Computed values

Task: estimate the MACE-MPA-0 (machine-learned potential) result for RuSi2 (Fm-3m) (constrained to the NiSi2 lattice) (remark: without LO-TO splitting).
Answer: highest zone-center phonon frequency 378 cm⁻¹

Task: estimate the DFT (PBEsol) result for LaScO3 (P3m1) (on the lattice of LaYO3) (remark: without LO-TO splitting).
Answer: highest zone-center phonon frequency 580 cm⁻¹

Q: What does rigid-ion Morse (force field) give for rutile SnO2 (under biaxial strain of +2.4% in the (110) plane) (remark: without LO-TO splitting)?
A: The highest zone-center phonon frequency is 824 cm⁻¹.
In the lab, unstrained SnO2 (rutile, P42/mnm) shows a highest zone-centre phonon of 779.5 cm⁻¹ (powder, 80 K, Raman spectroscopy).

Task: estimate the SevenNet-l3i5 (machine-learned potential) result for BiInSb2 (P-4m2) (remark: doubtful: it relaxed to a cell whose proportions differ from the given one's by over 8%; without LO-TO splitting).
Answer: highest zone-center phonon frequency 141 cm⁻¹

Task: estimate the PET-OMat-S (machine-learned potential) result for an atomically thin sheet of SnS (remark: without LO-TO splitting).
Answer: highest zone-center phonon frequency 254 cm⁻¹

Q: What does DFT (PBEsol) give for CdPbS2 (R-3m) (remark: without LO-TO splitting)?
A: The highest zone-center phonon frequency is 251 cm⁻¹.

Task: estimate the DFT (PBE) result for VRbCl3 (P63/mmc) (under biaxial strain of +2.25% in the (0001) plane) (remark: doubtful: the run may have ended in a false, metastable or unconverged electronic or spin state; without LO-TO splitting).
Answer: highest zone-center phonon frequency 475 cm⁻¹

Q: What does PET-OMAD-S (machine-learned potential) give for GePbCSn (R3m) (remark: without LO-TO splitting)?
A: The highest zone-center phonon frequency is 590 cm⁻¹.

Task: estimate the DFT (PBEsol) result for B6O (R-3m) (+1.6% uniaxial strain along [1-100]) (remark: without LO-TO splitting).
Answer: highest zone-center phonon frequency 1139 cm⁻¹

Task: estimate the SCAN result for CdTe (remark: without LO-TO splitting).
Answer: highest zone-center phonon frequency 138 cm⁻¹
In the lab, CdTe (F-43m) shows a highest zone-centre phonon of 141 cm⁻¹ (Raman scattering).

Q: What does MACE-MPA-0 (machine-learned potential) give for Nb2Sn2Pb4O13 (Imm2) (remark: without LO-TO splitting)?
A: The highest zone-center phonon frequency is 765 cm⁻¹.

Task: estimate the SevenNet-l3i5 (machine-learned potential) result for TiZrPb2O6 (P4/mmm) (remark: without LO-TO splitting).
Answer: highest zone-center phonon frequency 720 cm⁻¹

Task: estimate the DFT (PBE) result for GaAgO2 (P3m1) (remark: without LO-TO splitting).
Answer: highest zone-center phonon frequency 696 cm⁻¹
In the lab, GaAgO2 (3-layer polytype, R-3m) shows a highest zone-centre phonon of 674 cm⁻¹ (powder, Raman).

Q: What does DFT (PBEsol) give for anti-La2O3-type Mg3Sb2 (remark: without LO-TO splitting)?
A: The highest zone-center phonon frequency is 246 cm⁻¹.

Q: What does DFT (PBE) give for CdSiP2 (P-4m2) (at 2 GPa) (remark: without LO-TO splitting)?
A: The highest zone-center phonon frequency is 496 cm⁻¹.

Task: estimate the SevenNet-l3i5 (machine-learned potential) result for Bi2Sn2Pb4O13 (Imm2) (remark: without LO-TO splitting).
Answer: highest zone-center phonon frequency 668 cm⁻¹

Task: estimate the DFT (PBEsol) result for vacancy-ordered double perovskite SnCs2Cl6 (under biaxial strain of +2% in the (001) plane, other dimensions fixed) (remark: without LO-TO splitting).
Answer: highest zone-center phonon frequency 282 cm⁻¹
As measured, unstrained SnCs2Cl6 (vacancy-ordered double perovskite, Fm-3m) has a highest zone-centre phonon of 308 cm⁻¹ (powder, Raman spectroscopy).

Q: What does DFT (PBEsol) give for cubic perovskite SnBaO3 (+1% uniaxial strain parallel to [111]) (remark: without LO-TO splitting)?
A: The highest zone-center phonon frequency is 607 cm⁻¹.
In the lab, SnBaO3 (cubic perovskite, Pm-3m) shows a highest zone-centre phonon of 723 cm⁻¹ (single crystal, LO3 mode, flux-grown, far-IR spectroscopy).

Task: estimate the r2SCAN meta-GGA result for C15 ZrMo2 (Fd-3m) (+0.8% biaxial strain in the (001) plane) (remark: without LO-TO splitting).
Answer: highest zone-center phonon frequency 318 cm⁻¹

Task: estimate the MACE-MPA-0 (machine-learned potential) result for ZnCaSeTe (P3m1) (remark: without LO-TO splitting).
Answer: highest zone-center phonon frequency 218 cm⁻¹

Task: estimate the DFT (PBEsol) result for Ge2Si3 (R-3m) (remark: without LO-TO splitting).
Answer: highest zone-center phonon frequency 486 cm⁻¹

Task: estimate the r2SCAN meta-GGA result for low cristobalite (SiO2) (remark: without LO-TO splitting).
Answer: highest zone-center phonon frequency 1199 cm⁻¹
As measured, it has a highest zone-centre phonon of 1196 cm⁻¹ (powder, infrared spectroscopy).

Q: What does DFT (PBEsol) give for LaGe2 (P6/mmm) (remark: without LO-TO splitting)?
A: The highest zone-center phonon frequency is 198 cm⁻¹.

Task: estimate the SevenNet-l3i5 (machine-learned potential) result for GaSc5Y2N8 (P4/mmm) (remark: without LO-TO splitting).
Answer: highest zone-center phonon frequency 635 cm⁻¹

Task: estimate the PET-OMAD-S (machine-learned potential) result for 2H-InAs (remark: without LO-TO splitting).
Answer: highest zone-center phonon frequency 209 cm⁻¹
Experiment gives InAs (P63mc) a highest zone-centre phonon of 217.2 cm⁻¹ (nanostructure, 78 K, Raman scattering).

Task: estimate the PET-OMAD-S (machine-learned potential) result for TaSiC2 (R3m) (remark: without LO-TO splitting).
Answer: highest zone-center phonon frequency 751 cm⁻¹

Q: What does DFT (PBEsol) give for PbLiGe (P63/mmc) (remark: without LO-TO splitting)?
A: The highest zone-center phonon frequency is 291 cm⁻¹.

Q: What does PET-OMat-S+D3(BJ) (machine-learned potential) give for In2S3 (R-3m) (under biaxial strain of -1.5% in the (0001) plane) (remark: without LO-TO splitting)?
A: The highest zone-center phonon frequency is 303 cm⁻¹.
Measurements on unstrained In2S3 (tetragonal defect spinel, I41/amd) find a highest zone-centre phonon of 367 cm⁻¹ (Raman scattering).

Q: What does PET-OMat-S (machine-learned potential) give for Ga7As6Sb (I-4m2) (remark: without LO-TO splitting)?
A: The highest zone-center phonon frequency is 261 cm⁻¹.

Q: What does DFT (PBE) give for anatase TiO2 (I41/amd) (remark: without LO-TO splitting)?
A: The highest zone-center phonon frequency is 600 cm⁻¹.
In the lab, it shows a highest zone-centre phonon of 639 cm⁻¹ (anatase, powder, Raman).

Task: estimate the MACE-MPA-0 (machine-learned potential) result for Zr2PbBaO6 (Amm2) (remark: without LO-TO splitting).
Answer: highest zone-center phonon frequency 701 cm⁻¹

Q: What does PBE+D3(BJ) give for CaF2 (Fm-3m) (+1% uniaxial strain parallel to [001]) (remark: without LO-TO splitting)?
A: The highest zone-center phonon frequency is 319 cm⁻¹.
When unstrained CaF2 (fluorite, Fm-3m) is measured, the highest zone-centre phonon is 320 cm⁻¹ (Raman spectroscopy).